Calculations on orthorhombic MgSc2Se4 in Imma with r²SCAN yield a bulk modulus of 56 GPa.
Calculations on matlockite-type SrClF in P4/nmm with TASK yield a computed excess of the least direct gap over the band gap in TASK of 0.00 eV.
With r²SCAN, we obtain for rhombohedral PdBe3B in R3m a volume of 9.8 Å³/atom.
With r²SCAN, we obtain for rhombohedral KAgZnF6 in R-3m a formation energy of -2.07 eV/atom.
Experiment gives Sr2NiMoO6 (I4/m) an ordered moment of 1.92 μB (for Ni, 2 K, neutron powder diffraction). Calculations on double perovskite Sr2NiMoO6 in I4/m with r²SCAN yield a largest atomic moment of 1.64 μB, a magnetisation of 0.00 T and a lead of parallel spins over the best other order of -33 meV per magnetic atom.
Calculations on monoclinic Zn2As2O7 in C2/m with r2SCAN+rVV10 yield a net magnetic moment of 0.00 μB/atom.
Calculations on monoclinic YBiSe3 in P2/m with GGA-PBE yield a computed band gap of 1.21 eV.
With r²SCAN, we obtain for tetragonal RbCuC2 in P42/mmc a density of 2.88 g/cm³, an energy above competing phases of 264 meV/atom and a cohesive energy of 4.74 eV/atom.